C15b AuBe5: theory against experiment

Volume
- calculated, r²SCAN: 9.45 Å³/atom
- calculated, BLYP: 9.432 Å³/atom
- calculated, CHGNet 0.3.0 (machine-learned potential): 9.633 Å³/atom
- calculated, PBE: 9.491 Å³/atom
- calculated, PBEsol: 9.336 Å³/atom
- measured: 9.44 Å³/atom (diffraction)

Lattice constant a
- calculated, PBE: 6.107 Å
- measured: 6.097 Å (diffraction)